[DFT-PBE] Mo₂N₃Ti in P6₃/mmc, #194: atomic volume = 9.9 Å3/atom
[r²SCAN+D3(BJ)] CuLi2F3 in Immm, at 4.5 GPa: atomic volume = 8.7 Å3/atom
[PET-MAD-S 1.6+D3(BJ) (machine-learned potential)] ordered Sc₀.₅In₀.₅N in R3̄m, #166: atomic volume = 11.8 Å3/atom
[PBE+D3(BJ)] Nb2S3Se in P3m1, at 1.5 GPa: atomic volume = 18.8 Å3/atom
[DFT-PBEsol] 1:2 ordered perovskite Ba₃MgNb₂O₉, -1.2% uniaxial strain along [0001]: atomic volume = 13.4 Å3/atom; vs expt.: unstrained Ba3MgNb2O9 (P-3m1): volume 13.65 Å³/atom (diffraction)
[rigid-ion Morse (force field)] ordered Sn₀.₅Si₀.₅O₂ in P6₃, #173, -3% biaxial strain in the (0001) plane: atomic volume = 21.5 Å3/atom
[DFT-PBEsol] Ag₆Cu₆SbSn₃ in Pmm2, #25, -3% biaxial strain in the (001) plane: atomic volume = 16.0 Å3/atom
[PET-OMat-S (machine-learned potential)] Co₃GeSi₂Ti₃ in P6̄, #174, -1.2% uniaxial strain along [1-100]: atomic volume = 13.2 Å3/atom